Calculated properties

periclase (MgO), under biaxial strain of -1% in the (110) plane / PBE+D3 (remark: doubtful) / volume 9.2 Å³ per atom [measured: unstrained MgO (Fm-3m): volume 9.35 Å³/atom (300 K, diffraction)]
Au (space group #225), under 6 GPa / vdW-DF-cx / density of states within about 0.2 eV of the Fermi level 0.271 states/eV per atom / mean Fermi velocity 13.98 10⁵ m/s
KLi (space group Pm-3m) / SCAN / volume 45.9 Å³ per atom
NTiW (space group #156) / PBE / volume 12.3 Å³ per atom
α-Ti (space group P63/mmc) / r²SCAN / volume 17.3 Å³ per atom [measured: volume 17.64 Å³/atom (diffraction)]
ordered Cd<sub>0.5</sub>Zn<sub>0.5</sub>Se (space group #115), -2% strain applied along the [001] axis / PBEsol (remark: doubtful) / mean transverse strain 0.776 %
Ga3Sb2As (space group I-4m2) / PBEsol / density 5.493 g/cm³ / mean distance to the nearest neighbour 2.566 Å / lattice constant a 4.229 Å / lattice constant c 17.84 Å / mean distance from the Sb site to its 4 nearest neighbours 2.624 Å
LaZn (space group #221), in the YZn lattice / PET-OMAD-S (machine-learned potential) / elastic constant C11 71.68 GPa / elastic constant C12 94.93 GPa / elastic constant C44 45.45 GPa
CdCl2 (space group R-3m), +1.2% biaxial strain in the (0001) plane / PBE+D3(BJ) / lowest optical phonon at the zone centre (negative if imaginary) 125.8 cm⁻¹ / mean lattice thermal conductivity at 300 K 2.049 W/(m K) / lattice thermal conductivity across the c axis at 300 K 2.679 W/(m K) / mean lattice thermal conductivity at 300 K with a single isotope of each element 2.060 W/(m K)
GeLiZn (space group #186) / r²SCAN / energy of formation -0.20 eV per atom
CNTaV (space group #187) / WC / density of states within about 0.2 eV of the Fermi level 0.482 states/eV per atom / mean Fermi velocity 4.694 10⁵ m/s
InNaO<sub>2</sub> (space group #166), -1.5% strain applied along the [0001] axis / PBE+D3(BJ) / mean electron mass 0.28 electron masses
rock-salt AgCl (space group #225), under 2 GPa / PET-OMAD-S (machine-learned potential) / volume 19.5 Å³ per atom [measured: AgCl (Fm-3m) at ambient pressure: volume 21.33 Å³/atom (diffraction)]
ordered Ga<sub>0.5</sub>Al<sub>0.5</sub>As (space group #115), in the GaAlP<sub>2</sub> lattice / TASK / calculated smallest direct gap 2.266 eV
half-Heusler AuScSn / PBEsol / volume 22.1 Å³ per atom [measured: volume 22.04 Å³/atom (diffraction)]
Si<sub>2</sub>Sr (space group #164) / PBEsol / lowest optical phonon at the zone centre (negative if imaginary) 157.2 cm⁻¹ / resistivity from phonons at 300 K (in the basal plane) 19.47 μΩ cm / resistivity from phonons at 300 K (along c) 34.33 μΩ cm / electron-phonon coupling constant λ 0.245 / electrons' mean free path at 300 K 14.10 nm
C<sub>2</sub>SiTi (space group #160), under biaxial strain of +1.5% in the (0001) plane / r²SCAN / energy relative to the unstrained cell 5.929 meV/atom / mean in-plane stress, positive in tension 5.872 GPa
L12 Pt3Sn (space group Pm-3m) / PBE / energy of formation -0.38 eV per atom [measured: formation enthalpy -200 kJ/mol (give or take 0.022, at 298 K, by direct calorimetry)]
alpha-Al / PBEsol / volume 16.2 Å³ per atom [measured: volume 16.60 Å³/atom (diffraction)]
AgIrMoRu (space group #156), in the RuIrAgCu lattice / PBEsol / resistivity at 300 K 11.8 μΩ cm
Sr2Bi (space group I4/mmm) / PET-OMAD-S (machine-learned potential) / elastic constant C44 17.85 GPa / Poisson's ratio (Hill average) 0.193 / longitudinal speed of sound in a polycrystal 3.054 km/s / transverse speed of sound in a polycrystal 1.883 km/s / elastic Debye temperature 184.2 K
2H-SiC (space group P63mc), at 6 GPa / PBEsol / lattice constant a 3.050 Å / lattice constant c 5.003 Å / density 3.305 g/cm³ / mean distance to the nearest neighbour 1.867 Å / shortest distance from C to its first shell of neighbours 1.867 Å / longest distance from C to its first shell of neighbours 1.880 Å [measured: SiC (2H wurtzite, P63mc) at ambient pressure: density 3.2 g/cm³ (single crystal, X-ray density, X-ray diffraction); SiC (2H, P63mc) at ambient pressure: a = 3.08 Å (approximate value)]
N<sub>3</sub>Rb (space group #123), under 12 GPa / r²SCAN / change in volume -24.83 %
O3-NaO<sub>2</sub>Rh, under biaxial strain of -3% in the (0001) plane / PBEsol / mean electron mass 0.76 electron masses
ordered Ga<sub>0.5</sub>Al<sub>0.5</sub>Sb (space group #115) / PBEsol / elastic constant C33 81.43 GPa / elastic constant C44 38.32 GPa / Poisson's ratio (Hill average) 0.261 / Vickers hardness (empirical estimate) 4.577 GPa / longitudinal speed of sound in a polycrystal 4.372 km/s / transverse speed of sound in a polycrystal 2.486 km/s [measured: Ga0.5Al0.5Sb (alloy, F-43m): Knoop hardness 335 kgf/mm² (polycrystal)]
2H graphite (C), under biaxial strain of +0.5% in the (0001) plane / LDA / volume 8.8 Å³ per atom [measured: unstrained C (P63/mmc): volume 8.82 Å³/atom (diffraction)]
WCu (space group P4/nmm) / PET-OMAD-S (machine-learned potential) / shear modulus (Hill average) 72.50 GPa / Young's modulus (Hill average) 195.5 GPa / elastic constant C11 285.6 GPa / elastic constant C12 223.0 GPa / elastic constant C13 143.4 GPa / elastic constant C33 343.4 GPa
F<sub>2</sub>Hg (space group #225), under 3 GPa / r²SCAN / mean electron mass 0.31 electron masses
ordered Zr<sub>0.5</sub>Ti<sub>0.5</sub>N (space group #160) / r²SCAN / resistivity from phonons at 300 K (in the basal plane) 31.84 μΩ cm / resistivity from phonons at 300 K (along c) 39.40 μΩ cm / electron-phonon coupling constant λ 0.603 / electrons' mean free path at 300 K 4.385 nm
Heusler Cu<sub>2</sub>InTi (space group #225) / PBEsol / bulk modulus 135 GPa
ordered Sc<sub>0.5</sub>Al<sub>0.5</sub>N (space group #115), under biaxial strain of -1.6% in the (001) plane / PBEsol / calculated smallest direct gap 2.938 eV
CsCl-type MgTl / PBEsol / volume 23.7 Å³ per atom [measured: volume 23.88 Å³/atom (diffraction)]